Simulation summary

AlScY6N8 (C2/m, monoclinic) was studied in LDA, where its V/N equals 12.9 Å^3/atom.
Within MACE-MPA-0 (machine-learned potential), Li2In2SSe3 (C2) is found to have a V/N of 26.0 Å^3/atom.
GeBi4Te7 (P-3m1) (at 3 GPa) was studied in rev-vdW-DF2, where its V/N equals 31.2 Å^3/atom.
Within MACE-MPA-0 (machine-learned potential), willemite-II Si3N4 is found to have a V/N of 9.8 Å^3/atom. In the lab, Si3N4 (P63/m) shows a volume of 10.40 Å³/atom (295 K, diffraction).
Within PET-OMAD-S+D3(BJ) (machine-learned potential), HfSnS2Se2 (Pm) (+2% uniaxial strain along [001]) is found to have a V/N of 22.4 Å^3/atom.
tetragonal PbTiO3 (P4mm) (at 16 GPa) was studied in MACE-MPA-0+D3(BJ) (machine-learned potential), where its V/N equals 11.5 Å^3/atom. As measured, PbTiO3 (P4mm) at ambient pressure has a volume of 12.62 Å³/atom (298 K, diffraction).
Within optB88-vdW, L12 Zn3Ti is found to have a V/N of 15.2 Å^3/atom. When it is measured, the volume is 15.20 Å³/atom (diffraction).
GeSiO4 (F-43m) was studied in rigid-ion Morse (force field), where its V/N equals 18.9 Å^3/atom.
Within PET-OMAD-S (machine-learned potential), Sc2O2S (P6_3/mmc, hexagonal) (+1.5% strain applied along the [1-100] axis) is found to have a V/N of 13.3 Å^3/atom. In the lab, unstrained Sc2O2S (P63/mmc) shows a volume of 13.43 Å³/atom (diffraction).
Within PBEsol, BiAgS2 (R-3m, rhombohedral) (+2.4% strain applied along the [11-20] axis) is found to have a V/N of 21.3 Å^3/atom. In experiments on unstrained BiAgS2 (P-3m1), the volume is 22.79 Å³/atom (diffraction).
Within SevenNet-l3i5 (machine-learned potential), SnSi11 (R3, rhombohedral) ((0001) plane strained biaxially by +3%) is found to have a V/N of 22.4 Å^3/atom.
Within PBEsol, Fe6Co5Ni (Pmmm) is found to have a V/N of 11.0 Å^3/atom.
Within SevenNet-l3i5 (machine-learned potential), Sn3Sb4 (P6_3/m, hexagonal) (3 GPa) is found to have a V/N of 26.2 Å^3/atom.
Within PBE, Ni20Cr3B6 (Fm-3m, cubic) is found to have a V/N of 9.9 Å^3/atom.
KCo2In9 (P6/mmm) (+3% biaxial strain in the (10-10) plane) was studied in r2SCAN, where its V/N equals 24.4 Å^3/atom. Experiment gives unstrained KCo2In9 (P6/mmm) a volume of 23.63 Å³/atom (293 K, diffraction).
Within PBE+U, In2CrNiO6 (P21/c) is found to have a V/N of 10.9 Å^3/atom.
1T-TiSe2 (P-3m1, trigonal) was studied in optB88-vdW, where its V/N equals 22.4 Å^3/atom. When it is measured, the volume is 21.80 Å³/atom (diffraction).
YAuOTe (P3m1) was studied in PBEsol, where its V/N equals 22.4 Å^3/atom.
Within PBEsol, Rb2ClBr (P4/mmm) (-1.5% biaxial strain in the (001) plane) is found to have a V/N of 31.0 Å^3/atom.
GaInSc2O6 (P-3m1, trigonal) ((0001) plane strained biaxially by +1%) was studied in SevenNet-0 (machine-learned potential), where its V/N equals 12.8 Å^3/atom.
TlSe (I4/mcm, tetragonal) was studied in PBE, where its V/N equals 30.7 Å^3/atom. In experiments on it, the volume is 28.02 Å³/atom (diffraction).
Within PBE+D3(BJ), MgPbSSe (P-6m2, hexagonal) is found to have a V/N of 31.8 Å^3/atom.
La2FeTiS6 (Fm-3m) was studied in PBEsol, where its V/N equals 18.7 Å^3/atom.
WZrSiN (R3m, rhombohedral) was studied in PET-MAD-S 1.6 (machine-learned potential) (remark: doubtful: it relaxed to a cell whose proportions differ from the given one's by over 8%), where its V/N equals 13.9 Å^3/atom.